{"formula": "Mg2Mo4NiRh5", "sg": "I4/mmm", "case": "+2% biaxial strain in the (001) plane", "xc": "PET-OMat-S (machine-learned potential)", "mean atomic volume [Å³ per atom]": 14.9}
{"formula": "Nb5Se4", "sg": "I4/m", "case": "+2% biaxial strain in the (110) plane", "xc": "r²SCAN", "density of states within about 0.2 eV of the Fermi energy [states/eV per atom]": 0.518, "E_strain [meV atom⁻¹]": 9.785, "average in-plane stress (σ_xx + σ_yy)/2 (tensile > 0) [GPa]": 3.997}
{"formula": "HfSnO4", "sg": "P-4m2", "xc": "GGA-PBEsol", "theoretical band gap [eV]": 1.86}
{"formula": "cesium copper iodide Cs₃Cu₂I", "sg": "P4/mmm, tetragonal", "xc": "DFT-LDA", "bulk modulus B_0 [GPa]": 17}
{"formula": "double perovskite Sr2AlTaO6", "sg": "Fm-3m", "case": "+1% biaxial strain in the (110) plane", "xc": "PET-OMAD-S (machine-learned potential)", "E_strain [meV atom⁻¹]": 2.579, "average in-plane stress (σ_xx + σ_yy)/2 (tensile > 0) [GPa]": 3.463}
{"formula": "magnesium tetraboride", "sg": "Pnma, orthorhombic", "xc": "PET-OMat-S (machine-learned potential)", "mean atomic volume [Å³ per atom]": 9.0, "measured": "volume 9.04 Å³/atom (diffraction)"}
{"formula": "lithium orthovanadate", "sg": "P2/c, monoclinic", "case": "lattice fixed to that of Li₃NbO₄", "xc": "HSE", "effective mass of electrons [m_0]": 3.15}
{"formula": "MgTlO₆Br", "sg": "P312, trigonal", "xc": "WC", "E_f [eV/atom]": -0.53}
{"formula": "ordered Hf₀.₅Zr₀.₅CuGa", "sg": "P6̄m2, hexagonal", "case": "uniaxial strain ∥ [0001]: -1%", "xc": "r²SCAN", "density of states within about 0.4 eV of the Fermi energy [states/eV per atom]": 0.621, "E_strain [meV atom⁻¹]": 0.678, "uniaxial stress (tension positive) [GPa]": -0.930}
{"formula": "LuOBr", "sg": "Pmmn", "xc": "r²SCAN+D3(BJ)", "mean atomic volume [Å³ per atom]": 22.5, "measured": "LuOBr (P4/nmm): volume 19.73 Å³/atom (293 K, diffraction)"}
{"formula": "Ruddlesden–Popper Sr₃Ti₂O₇", "sg": "I4/mmm, tetragonal", "case": "-4.5% (110) biaxial strain", "xc": "GGA-PBEsol", "mean atomic volume [Å³ per atom]": 12.0, "measured": "unstrained Sr3Ti2O7 (I4/mmm): volume 12.92 Å³/atom (diffraction)"}
{"formula": "Rh-Cu-Pt compound RhCu₆Pt", "sg": "P6̄m2, hexagonal", "xc": "PBEsol+SOC", "density of states within about 0.2 eV of the Fermi energy [states/eV per atom]": 0.610}
{"formula": "18R-zinc sulphide", "xc": "GGA-PBEsol", "remark": "doubtful", "threshold energy for strong absorption (10 per micrometer) [eV]": 3.587, "optical constant k at λ = 589 nm": 0.020}
{"formula": "Ta₃CP", "sg": "Cmcm, orthorhombic", "xc": "SevenNet-l3i5 (machine-learned potential)", "E_f [eV/atom]": -0.77}
{"formula": "CsCl-type CaHg", "sg": "Pm-3m", "xc": "HSE12s+SOC", "density of states within about 0.2 eV of the Fermi energy [states/eV per atom]": 0.567, "average Fermi velocity [10⁵ m/s]": 7.058, "Voigt–Reuss–Hill shear modulus [GPa]": 24.80, "VRH-averaged elastic modulus E [GPa]": 60.88, "elastic tensor component C11 [GPa]": 61.99, "elastic tensor component C12 [GPa]": 24.82}
{"formula": "Pb2Si3O8", "sg": "C2/m", "xc": "DFT-LDA", "remark": "doubtful: it includes the strain energy of another functional's geometry", "E_f [eV/atom]": -2.56}
{"formula": "Pd-Au-Al compound PdAu₆Al", "sg": "I4/mmm, tetragonal", "xc": "r²SCAN", "mean atomic volume [Å³ per atom]": 16.8}
{"formula": "tin sulfide Sn₆S₅", "sg": "C2/m, monoclinic", "xc": "r²SCAN", "density of states within about 0.4 eV of the Fermi energy [states/eV per atom]": 0.264}
{"formula": "gamma-MoC", "sg": "P-6m2", "case": "-2% uniaxial strain along [1-100]", "xc": "GGA-PBEsol", "mean atomic volume [Å³ per atom]": 10.1}
{"formula": "Ba₄Zn₆TlSiSn₈", "sg": "I4̄2m, tetragonal", "xc": "PET-OMat-S (machine-learned potential)", "E_f [eV/atom]": -0.36}
{"formula": "Hf₂Sn₃S₂Se₈", "sg": "P3m1, trigonal", "case": "+4.5% biaxial strain in (0001), no Poisson relaxation", "xc": "HSE06+D3", "theoretical band gap [eV]": 1.44}
{"formula": "cadmium silicon phosphide", "sg": "I4̄2d, tetragonal", "case": "+0.75% (001) biaxial strain", "xc": "TASK", "theoretical minimum direct band gap [eV]": 2.042, "measured": "unstrained CdSiP2 (chalcopyrite, I-42d): smallest direct gap 2.75 eV (300 K, A, B, C transitions unresolved, electroreflectance)"}
{"formula": "cesium lanthanum bismuth sulfide Cs₂La₂Bi₂S", "sg": "I4/mmm, tetragonal", "case": "lattice fixed to that of Cs₂Lu₂Bi₂S", "xc": "GGA-PBEsol", "theoretical band gap [eV]": 0.00}
{"formula": "manganese tungsten oxide Mn₃WO₆", "sg": "R3̄, rhombohedral", "case": "uniaxial strain ∥ [112̄0]: -1%", "xc": "r²SCAN", "remark": "not the ground state; doubtful", "effective mass of electrons [m_0]": 1.83}
{"formula": "Ca-Pd-Ga compound CaPdGa", "sg": "P2₁/c, monoclinic", "case": "+3% biaxial strain in (100), no Poisson relaxation", "xc": "HSE", "density of states within about 0.4 eV of the Fermi energy [states/eV per atom]": 0.316}
{"formula": "PtNi4", "sg": "I4/mmm", "case": "spins ferromagnetic", "xc": "DFT-LDA", "magnetization M [μ_B/atom]": 0.52}
{"formula": "Ba₂YInAg₂S₂Se₄", "sg": "C2/m, monoclinic", "case": "uniaxial strain ∥ [100]: +0.75%", "xc": "GGA-PBEsol", "hole effective mass (harmonic mean over directions) [m_0]": 0.418, "E_strain [meV atom⁻¹]": 0.231, "uniaxial stress (tension positive) [GPa]": 0.404}
{"formula": "vanadium triiodide", "case": "2D slab", "xc": "HSE", "remark": "doubtful: the cells may be in different spin or electronic states, so their differences needn't come from the stated change", "largest atomic spin magnetic moment [μB]": 2.191}
{"formula": "manganese mercury sulfide Mn₃HgS₄", "sg": "Pmm2, orthorhombic", "case": "lattice fixed to that of Cd₃HgS₄", "xc": "PBEsol+DMFT", "maximum PM-phase persistent d-shell moment [μB]": 4.829, "largest equal-time local magnetic moment of any d shell [μB]": 4.847}
{"formula": "Ta-Pd-Ag compound TaPdAg", "sg": "I4mm, tetragonal", "xc": "GGA-PBEsol", "remark": "without LO-TO splitting", "highest phonon wavenumber at q = 0 (without LO–TO splitting) [cm⁻¹]": 198}
{"formula": "Ru-Al compound Ru₇Al₃", "sg": "C2/m, monoclinic", "case": "external pressure of 4 GPa", "xc": "GGA-PBEsol", "mean atomic volume [Å³ per atom]": 13.2}
{"formula": "cesium lead hafnium selenide Cs₂PbHfSe₄", "sg": "P2/m, monoclinic", "xc": "r²SCAN", "mean atomic volume [Å³ per atom]": 32.4}